Simulation summary

In experiments on MnSe (Fm-3m), the density is 5.55 g/cm³ (288 K). LDA gives MnSe (space group P63/mmc) (remark: not the ground state) a ρ of 7.219 g/cc, a nearest-neighbor distance averaged over all atoms of 2.490 Å, an a of 3.591 Å, a unit-cell edge length c of 5.517 Å and an average nearest-neighbor distance at the 6-coordinate Se site of 2.490 Å.
PBE+U gives tetragonal CdV₂F₁₂ (space group I4̄2d) a ΔE_f of -2.77 eV atom⁻¹.
PET-MAD-S 1.6+D3(BJ) (machine-learned potential) gives gamma-indium monoselenide (space group R3m) (-0.5% biaxial strain in the (0001) plane) a lowest zone-center optical phonon frequency (negative if imaginary) of 36.35 cm^-1.
In experiments on Ca3Si0.5Ge0.5O (alloy, Pnma), the band gap is 0.84 eV (diffuse reflectance). PBEsol predicts that orthorhombic ordered Ca₃Si₀.₅Ge₀.₅O (space group Imm2) (remark: doubtful: the gap is so narrow that the bands may be crossed or inverted) has a computed direct gap E_g,dir of 0.140 eV.